DFT results

At the PBE+U level, Sn$_{2}$CoP$_{2}$O$_{10}$ (P2$_{1}$/c) shows a formation energy from the elements of -2.29 eV per atom. According to r2SCAN meta-GGA, ZrAlCN (P4/mmm) (+1.5% biaxial strain in the (001) plane) has a density of electronic states g(E) within roughly 0.2 eV on either side of the Fermi level of 0.227 states/eV per atom, a strain energy per atom of 7.713 meV per atom and an avg. in-plane stress (+ = tension) of 7.125 GPa. At the r2SCAN meta-GGA level, Zn$_{2}$Pb$_{3}$SeTe$_{4}$ (C2/m) shows a formation energy from the elements of -0.43 eV per atom. At the r2SCAN meta-GGA level, Al$_{2}$Ga$_{3}$InSb$_{6}$ (P3m1) shows a formation energy from the elements of -0.23 eV per atom. According to DFT (PBE), NbTiSr$_{2}$O$_{6}$ (P4/mmm) (+1.5% uniaxial strain along [100], other dimensions held) has a density of electronic states g(E) within roughly 0.2 eV on either side of the Fermi level of 0.210 states/eV per atom, a strain energy per atom of 2.601 meV per atom and a uniaxial stress (+ tensile, − compressive) of 4.594 GPa. According to WC, TiSi (Cmmm) (+1% uniaxial strain along [010]) has a density of electronic states g(E) within roughly 0.2 eV on either side of the Fermi level of 0.605 states/eV per atom. At the DFT (PBEsol) level, layered LiNiO2 (R-3m) (+0.8% biaxial strain in the (0001) plane) shows a lattice strain Δd/d$_{0}$ of the (0001) planes of -0.562 %. According to DFT (PBEsol), Ir$_{2}$TiHfSi$_{4}$ (Pm) (-1% uniaxial strain along [010]) has a cell volume per atom of 14.5 Å³/atom. At the r2SCAN meta-GGA level, GaAlAsBi (I2$_{1}$2$_{1}$2$_{1}$) shows an incompressibility of 57 GPa. At the DFT (PBEsol) level, ZnCdMg$_{2}$S$_{4}$ (Cm) shows a lowest optical phonon frequency at Γ (imaginary shown as negative) of 54.85 cm^-1. According to DFT-LDA, ZnHgSTe (P3m1) has a cell volume per atom of 25.8 Å³/atom. At the MACE-MPA-0 (machine-learned potential) level, a nanosheet of TaCrSe$_{4}$ (-0.8% uniaxial strain along a shortest lattice vector) shows a strain energy per atom of 0.426 meV per atom and an in-plane uniaxial stress (+ tensile, − compressive) of -0.475 N/m. At the r2SCAN meta-GGA level, ordered Hg$_{0.5}$Zn$_{0.5}$S (P6$_{3}$mc) (+2.25% uniaxial strain along [1-100]) shows an average electron effective mass of 0.10 m₀. According to PET-OMAD-S (machine-learned potential), CuPt-ordered InP$_{0.5}$As$_{0.5}$ (+1% uniaxial strain along [0001]) has a lowest optical phonon frequency at Γ (imaginary shown as negative) of 48.14 cm^-1. According to PBE+D3(BJ), Al4TeSe2S (P3m1) (+0.8% uniaxial strain along [1-100]) has a harmonic mean of the directional hole effective masses of 0.309 m₀, a strain energy per atom of 0.410 meV per atom and a uniaxial stress (+ tensile, − compressive) of 0.671 GPa. According to DFT (PBEsol), AgAu3O2 (R-3m) (-1.5% biaxial strain in the (0001) plane) has a cell volume per atom of 17.1 Å³/atom. According to vdW-DF-cx, YLaC$_{2}$I$_{2}$ (Cm) (+3.6% biaxial strain in the (001) plane, other dimensions held) has a density of electronic states g(E) within roughly 0.2 eV on either side of the Fermi level of 0.310 states/eV per atom, a strain energy per atom of 18.18 meV per atom and an avg. in-plane stress (+ = tension) of 2.868 GPa. According to DFT (PBEsol), PdCoSi$_{4}$ (R-3m) (-3% uniaxial strain along [0001]) has a cell volume per atom of 13.9 Å³/atom. According to r2SCAN meta-GGA, Bi$_{2}$LaLi (P4/nmm) (+1.5% uniaxial strain along [110]) has a unit cell dimension a of 4.546 Å, a length of lattice vector c of 11.14 Å, a ρ of 8.130 g/cm3, a mean distance to the closest neighbouring atom of 3.081 Å, a minimum first-shell coordination distance d$_{min}$ of Li of 2.875 Å and a first-shell Li bond distance (max.) of 3.661 Å. At the DFT (PBE) level, Ni$_{3}$PdCo$_{2}$Fe$_{2}$ (Pmm2) shows a net magnetic moment μ of 1.39 μB per atom. At the WC level, B1 LaN (+4.5% shear strain between [110] and [001]) shows a strain energy per atom of 8.082 meV per atom and a shear component of the stress tensor of 3.163 GPa. At the DFT (PBEsol) level, Ti$_{3}$Ca$_{2}$BaO$_{9}$ (Cmmm) shows a calculated VBM–CBM gap of 1.81 eV. According to DFT (PBE), CuNiCo (P3m1) (-3% uniaxial strain along [1-100], other dimensions held) has a net magnetic moment μ of 0.71 μB per atom. At the r²SCAN+D3(BJ)-ATM level, cubic SrF$_{2}$ shows a cell volume per atom of 16.1 Å³/atom. When it is measured, the volume is 16.26 Å³/atom (diffraction). At the DFT (PBEsol) level, a nanosheet of ordered Bi$_{2}$Te$_{1.5}$Se$_{1.5}$ shows a VBM depth below vacuum of 5.70 eV. At the r2SCAN meta-GGA level, AgIn$_{2}$Au$_{3}$ (C2/m) (at 6 GPa) (remark: doubtful: two programs disagree under PBEsol) shows a first-shell Au bond distance (max.) of 3.501 Å and a relative volume change of -6.669 %. At the r2SCAN meta-GGA level, L12 Pd$_{3}$Sc (Pm-3m) shows an incompressibility of 161 GPa. At the vdW-DF-C09 level, Zr$_{3}$C$_{2}$ (P6$_{3}$/mmc) (remark: doubtful: it includes the strain energy of another functional's geometry) shows a formation energy from the elements of -0.83 eV per atom. According to PBE+D3(BJ), SiC (P-6m2) has a formation energy from the elements of 0.94 eV per atom. When SiC (cubic, beta, F-43m) is measured, the formation enthalpy is -65.3 kJ/mol (298.15 K). According to PET-OMAD-S (machine-learned potential), ordered Mg$_{0.5}$Cd$_{0.5}$Te (P4/mmm) (-1.5% uniaxial strain along [001], other dimensions held) has a lowest optical phonon frequency at Γ (imaginary shown as negative) of 20.14 cm^-1. At the HSE06@PBE level, ordered W$_{0.5}$Mo$_{0.5}$Se$_{2}$ (Pmma) shows a calculated VBM–CBM gap of 1.18 eV. Measurements on W0.5Mo0.5Se2 (monolayer, P63/mmc) find an optical gap of 1.57 eV (monolayer, 300 K, photoluminescence). According to DFT (PBE), ZrCuAgS$_{3}$ (Cmcm) has a ρ of 5.289 g/cm3, a mean distance to the closest neighbouring atom of 2.450 Å, a unit cell dimension a of 3.672 Å, a unit-cell parameter b of 12.47 Å, a length of lattice vector c of 9.838 Å and a ⟨d$_{NN}$⟩ (Ag site, 13-fold coordination) of 3.196 Å.